{"formula": "rhombohedral ScY3O6", "sg": "#148", "xc": "DFT-PBE", "net spin moment [μB per atom]": 0.00}
{"formula": "SrI2", "sg": "P63/m", "xc": "DFT-HSE06", "calculated Eg [eV]": 5.01}
{"formula": "MnO(OH)·2H2O", "sg": "P21", "xc": "r2SCAN+rVV10", "largest site-resolved magnetic moment [Bohr magnetons]": 3.20, "saturation magnetization [T]": 0.00, "E(lowest non-FM order) − E(FM) [meV per magnetic atom]": -65}
{"formula": "monoclinic CuLu2PS2", "sg": "#12", "xc": "DFT-r2SCAN", "mean atomic volume [Å³ per atom]": 20.3}
{"formula": "tetragonal AlAu2Mn2", "sg": "#139", "xc": "DFT-r2SCAN", "largest site-resolved magnetic moment [Bohr magnetons]": 3.95, "saturation magnetization [T]": 0.00, "magnitude of the spin polarisation P at the Fermi energy [%]": 0.0, "E(lowest non-FM order) − E(FM) [meV per magnetic atom]": -286}
{"formula": "cubic cesium strontium chloride", "sg": "#198", "xc": "DFT-r2SCAN", "ρ [g cm⁻³]": 2.83, "crystal binding energy relative to isolated atoms [eV atom⁻¹]": 3.86}
{"formula": "double perovskite OsNiPb2O6", "xc": "DFT-r2SCAN", "remark": "the magnetic order is undecided", "largest site-resolved magnetic moment [Bohr magnetons]": 1.64, "saturation magnetization [T]": 0.00, "magnitude of the spin polarisation P at the Fermi energy [%]": 100, "E(lowest non-FM order) − E(FM) [meV per magnetic atom]": -2}
{"formula": "cubic Ir2B", "sg": "#225", "xc": "DFT-r2SCAN", "ρ [g cm⁻³]": 17.61, "crystal binding energy relative to isolated atoms [eV atom⁻¹]": 6.76, "electronic DOS g(EF) [per eV per atom]": 0.99}
{"formula": "orthorhombic PtFeSi", "sg": "#62", "xc": "DFT-r2SCAN", "net spin moment [μB per atom]": 0.00}
{"formula": "monoclinic C2N2SBr2", "sg": "#11", "xc": "DFT-r2SCAN", "net spin moment [μB per atom]": 0.00}
{"formula": "Rb2Mn2CrS4", "sg": "Ima2", "xc": "DFT-r2SCAN", "largest site-resolved magnetic moment [Bohr magnetons]": 4.04, "saturation magnetization [T]": 0.00, "E(lowest non-FM order) − E(FM) [meV per magnetic atom]": -290}
{"formula": "tetragonal Cu2BaO2", "sg": "#141", "xc": "DFT-PBE", "mean atomic volume [Å³ per atom]": 17.0, "lab value": "volume = 16.48 Å³/atom (diffraction)"}
{"formula": "hexagonal TlLiPo", "sg": "#186", "xc": "DFT-HSE06", "calculated minimum direct band gap [eV]": 0.82}
{"formula": "rhombohedral MgPbO3", "sg": "#148", "xc": "r2SCANh", "calculated minimum direct band gap [eV]": 2.60, "ρ [g cm⁻³]": 7.71, "signed distance to the hull of all other phases (positive above) [meV atom⁻¹]": 20}
{"formula": "orthorhombic AlZnPSe", "sg": "#55", "xc": "DD-RSH-CAM with spin-orbit coupling", "calculated difference between the lowest direct and fundamental band gaps (E_dir − Eg) in DD-RSH-CAM [eV]": 0.03}
{"formula": "Rb2TeI6", "sg": "Fm-3m", "xc": "r2SCAN+rVV10", "ρ [g cm⁻³]": 4.53, "crystal binding energy relative to isolated atoms [eV atom⁻¹]": 2.31}
{"formula": "Na8P2Se", "sg": "Immm", "xc": "DD-RSH-CAM with spin-orbit coupling", "calculated difference between the lowest direct and fundamental band gaps (E_dir − Eg) in DD-RSH-CAM [eV]": 0.05}
{"formula": "LaMnSiN3", "sg": "Cm", "xc": "DFT-r2SCAN", "net spin moment [μB per atom]": 0.00}
{"formula": "monoclinic OsGaSrO5", "sg": "#15", "xc": "DFT-r2SCAN", "mean atomic volume [Å³ per atom]": 13.1}
{"formula": "LiLu2Sb3", "sg": "P63/mmc", "xc": "r2SCAN+rVV10", "formation enthalpy [eV atom⁻¹]": -0.89}
{"formula": "monoclinic barium sulfite", "sg": "#11", "xc": "DFT-HSE06", "calculated minimum direct band gap [eV]": 5.86}
{"formula": "rhombohedral CrNaF6", "sg": "#148", "xc": "r2SCAN+U", "formation enthalpy [eV atom⁻¹]": -2.55}
{"formula": "trigonal Ni2BaF6", "sg": "#162", "xc": "r2SCAN+rVV10", "net spin moment [μB per atom]": 0.44}
{"formula": "orthorhombic Co2BaF6", "sg": "#59", "xc": "DFT-r2SCAN", "formation enthalpy [eV atom⁻¹]": -2.87}